{"compound": "trigonal Pd₂Co₃Ge₃", "space_group": "P3m1", "method": "HSE03", "theoretical energy band gap [eV]": 0.0}
{"compound": "monoclinic C₅H₈S₃", "space_group": "C2/c", "method": "HSE06+D3", "theoretical energy band gap [eV]": 3.3}
{"compound": "monoclinic C₂₈H₁₈N₂O₂", "space_group": "P2₁/c", "system": "under an applied pressure of 3 GPa", "method": "rVV10", "remark": "doubtful: the gap is so narrow that the bands may be crossed or inverted", "theoretical energy band gap [eV]": 0.1, "measured": "C28H18N2O2 (P21/c): optical gap 1.7 eV (film, UV-vis absorption edge)"}
{"compound": "tetragonal MnLiAs", "space_group": "P4/nmm", "method": "HSE06", "remark": "not the ground state", "theoretical energy band gap [eV]": 0.0}
{"compound": "cubic Cd₂Ca₆N", "space_group": "Fm-3m", "method": "HSE06", "theoretical energy band gap [eV]": 0.0}
{"compound": "Cs2MnF4", "space_group": "I4/mmm", "method": "PBEsol+DMFT", "theoretical energy band gap [eV]": 6.4}
{"compound": "triclinic C₄Br₄S₃", "space_group": "P-1", "method": "r2SCAN+rVV10", "theoretical energy band gap [eV]": 1.5}
{"compound": "monoclinic BeAs₂", "space_group": "C2/c", "system": "under an applied pressure of 4 GPa", "method": "revPBE0", "theoretical energy band gap [eV]": 1.7}
{"compound": "orthorhombic Al₃CuPtCo", "space_group": "Pmm2", "method": "PBEsol+SOC", "theoretical energy band gap [eV]": 0.0}
{"compound": "tetragonal WSnS₄", "space_group": "P-4m2", "method": "r2SCAN", "theoretical energy band gap [eV]": 0.0}
{"compound": "orthorhombic CIN", "space_group": "Pmmn", "method": "HSE06+D3", "theoretical energy band gap [eV]": 5.4}
{"compound": "tetragonal CS₂ (carbon disulfide)", "space_group": "P4₂/mnm", "method": "GLLB-SC", "theoretical energy band gap [eV]": 4.8}
{"compound": "cubic ZnCdCs₂F₆", "space_group": "Fm-3m", "method": "MN12-SX", "theoretical energy band gap [eV]": 5.7}
{"compound": "rhombohedral GaIn₆Sb₇", "space_group": "R3", "method": "HISS", "theoretical energy band gap [eV]": 0.8}
{"compound": "monoclinic InYSr₂Te₄", "space_group": "P2/m", "method": "LDA", "theoretical energy band gap [eV]": 0.0}
{"compound": "monoclinic BiLuO₄", "space_group": "P2₁/c", "system": "-1% uniaxial deformation along [001]", "method": "PBE0", "theoretical energy band gap [eV]": 3.1}
{"compound": "orthorhombic AlCuTi₂", "space_group": "Pmmm", "system": "under an applied pressure of 12 GPa", "method": "PBEsol", "theoretical energy band gap [eV]": 0.0}
{"compound": "tetragonal In₈CoSc₂", "space_group": "P4/mmm", "method": "rVV10", "theoretical energy band gap [eV]": 0.0}
{"compound": "cubic Te (tellurium)", "space_group": "Pm-3m", "system": "under an applied pressure of 1.5 GPa", "method": "PBEsol", "theoretical energy band gap [eV]": 0.0, "measured": "Te (trigonal) at ambient pressure: band gap 0.33 eV (300 K, direct)"}
{"compound": "B1 terbium monotelluride", "system": "(110) biaxial strain, ε = +1%", "method": "LDA (VWN)", "theoretical energy band gap [eV]": 0.0}
{"compound": "rhombohedral ZrSiO₄ (zirconium silicate)", "space_group": "R-3m", "method": "PBEsol", "theoretical energy band gap [eV]": 1.5, "measured": "ZrSiO4 (I41/amd): band gap 7.1 eV (estimate from synchrotron-excited luminescence spectra)"}
{"compound": "MoTe2", "space_group": "P-6m2", "method": "HSE06", "theoretical energy band gap [eV]": 1.3, "measured": "MoTe2 (P63/mmc): band gap 1.04 eV (unstrained, layered flake in photodetector)"}
{"compound": "tetragonal U₃Si₂C₂", "space_group": "I4/mmm", "method": "PBEsol", "theoretical energy band gap [eV]": 0.0}
{"compound": "monoclinic InB₃P₄", "space_group": "Cm", "method": "HSE06", "theoretical energy band gap [eV]": 0.0}